Simulation summary

When MnCuGa (P63/mmc) (+2.4% biaxial strain in the (11-20) plane) is calculated with mBEEF, the electronic density of states near the Fermi level (within about 0.2 eV) is 0.493 states/eV per atom, the DOS spin polarization near EF is -54.30 % and the highest spin moment of any atom is 3.834 μB.
When CoWN2 (No. 186) is calculated with r²SCAN (remark: not the ground state), the ΔHf is -0.28 eV/atom.
When bct silicon (No. 139) (-0.75% uniaxial strain along [001]) is calculated with SCAN0, the calculated lowest direct bandgap is 1.911 eV. Experiment gives unstrained Si (phase not stated) a smallest direct gap of 3.4 eV (4.2 K, at Γ point).
We ran GGA-PBEsol on Co3IrSb4Te4 (No. 146) (remark: doubtful: the gap is so narrow that the bands may be inverted) and found that its hole effective mass (harmonic mean over directions) is 0.301 m_0.
When TiRuNiZn (Pmmm) is calculated with GGA-PBEsol, the Hill-averaged Poisson ratio is 0.327, the longitudinal wave speed cL in a polycrystal is 5.898 km/s, the transverse wave speed cT in a polycrystalline solid is 2.990 km/s and the Debye temperature (elastic) is 426.5 K.
We ran optB88-vdW on ZrSn2S2Se4 (No. 164) and found that its atomic volume is 25.7 A^3/atom.
When ZrGeO4 (zirconium germanate) (No. 141) is calculated with HLE17, the average electron effective mass is 1.10 m_0.
When Hf3Co6Al2In (No. 71) is calculated with mBEEF, the net magnetic moment μ is 0.25 μB per atom.
We ran GGA-PBEsol on Zr2O (No. 164) and found that its electronic density of states near the Fermi level (within about 0.2 eV) is 0.332 states/eV per atom, its average vF is 4.789 10⁵ m/s, its Drude plasma energy ħω_p averaged over directions is 3.868 eV, its unscreened plasma energy in the basal plane is 3.216 eV, its intraband plasma energy for polarisation parallel to the c axis is 4.920 eV and its product of resistivity and electron mean free path, averaged over directions is 17.91 10⁻¹⁶ Ω m².
We ran HSE on ordered Rb0.2K0.8F (No. 12) (remark: doubtful) and found that its hole effective mass (harmonic mean over directions) is 3.011 m_0.
We ran HSE on Pb6ZnSTe6 (No. 160) (remark: doubtful: the cells may differ in a second way, such as a distortion that only some of them made, so their differences needn't come from the stated change; without LO-TO splitting) and found that its highest optical phonon frequency at Γ is 195 1/cm.
When α-strontium metasilicate (+3.6% biaxial strain in the (001) plane) is calculated with DD-r2SCANH, the calculated lowest direct bandgap is 8.432 eV.
We ran r2SCAN+rVV10 on TaSn2S2Se4 (P3m1) and found that its bulk modulus B0 is 37 GPa.
When MgGeTe2 (No. 186) is calculated with rVV10 (remark: without LO-TO splitting), the highest optical phonon frequency at Γ is 267 1/cm.
We ran rVV10 on ordered MoTe0.5Se1.5 (No. 12) and found that its bulk modulus B0 is 46 GPa.
When ZrMo2O8 (zirconium molybdate) (No. 31) is calculated with GGA-PBEsol, the lowest q = 0 optical phonon frequency ν_opt (minus sign if imaginary) is 28.15 1/cm, the ⟨ε∞⟩ is 3.754 and the directionally averaged long-wavelength refractive index is 1.937.
When RbCN (No. 59) is calculated with vdW-DF-cx (remark: doubtful), the hole effective mass (harmonic mean over directions) is 3.810 m_0.
We ran HSE06+D3 on In2Ga2S3Se (No. 156) (at 4.5 GPa) and found that its lowest q = 0 optical phonon frequency ν_opt (minus sign if imaginary) is 29.50 1/cm.
We ran SevenNet-0 (machine-learned potential) on MgCu5 (No. 191) and found that its atomic volume is 14.0 A^3/atom.
When CaGa3Ge (No. 8) is calculated with r²SCAN, the ΔHf is -0.33 eV/atom.
When BaBeAsH (No. 156) is calculated with RPA@r2SCAN, the ΔHf is -0.84 eV/atom.
When Cu2CdGeSe3Te (No. 8) (+0.5% uniaxial strain along [010]) is calculated with vdW-DF3-opt2, the atomic volume is 24.6 A^3/atom.
We ran SevenNet-l3i5 (machine-learned potential) on Cs2KRbAu2P2 (No. 6) and found that its Voigt–Reuss–Hill shear modulus is 4.31 GPa, its Young's modulus E in the Hill approximation is 11.76 GPa, its maximum zone-centre vibrational frequency of the computational cell is 291.0 1/cm, its Cs3RbAu2P2–K3RbAu2P2 mixing energy (Pm endmembers as reference) is 12.56 meV atom⁻¹, its Hill-averaged Poisson ratio is 0.365 and its longitudinal wave speed cL in a polycrystal is 1.982 km/s.
When CuAg (No. 129) is calculated with r2SCAN+D4 (remark: doubtful: it includes the strain energy of another functional's geometry), the ΔHf is 0.08 eV/atom.
We ran r2SCAN+D3(BJ) on TlSiS3 (P-31m) and found that its cell length a is 6.322 angstrom, its lattice constant c is 6.548 angstrom, its crystal density is 4.816 g/cc, its ⟨dNN⟩ is 2.253 angstrom, its minimum distance from Si to its nearest neighbors is 2.126 angstrom and its longest Si bond length in the first coordination shell is 2.297 angstrom.
When Nd3InN (No. 221) is calculated with r²SCAN, the ΔHf is -0.88 eV/atom.
When Ca3WO6 (C2/m) (+1.5% uniaxial strain along [100]) is calculated with GGA-PBEsol (remark: without LO-TO splitting), the highest optical phonon frequency at Γ is 804 1/cm. Experiment gives unstrained Ca3WO6 (P21/c) a highest zone-centre phonon of 811 cm⁻¹ (powder, Raman).
When CaZnGe2 (No. 166) is calculated with DFT-LDA, the electronic density of states near the Fermi level (within about 0.2 eV) is 0.521 states/eV per atom.
When AuCuAl2Se4 (I-4) (+1.12% shear strain between [100] and [001]) is calculated with GGA-PBEsol, the strain-induced change in total energy is 0.220 meV atom⁻¹ and the tangential stress is 0.272 GPa.
When MgYSn2 (No. 123) (+1.5% shear strain between [001] and [110]) is calculated with GGA-PBEsol, the electronic density of states near the Fermi level (within about 0.2 eV) is 0.466 states/eV per atom, the average vF is 6.905 10⁵ m/s, the strain-induced change in total energy is 0.525 meV atom⁻¹ and the tangential stress is 0.464 GPa.
We ran HISS on LaCu2HgSi (No. 107) and found that its calculated band gap Eg is 0.00 eV.
We ran r²SCAN on Ga4BAs5 (I-4m2) (+2% uniaxial strain along [100], other dimensions held) and found that its strain-induced change in total energy is 3.958 meV atom⁻¹ and its axial stress under uniaxial loading (tensile positive) is 2.983 GPa.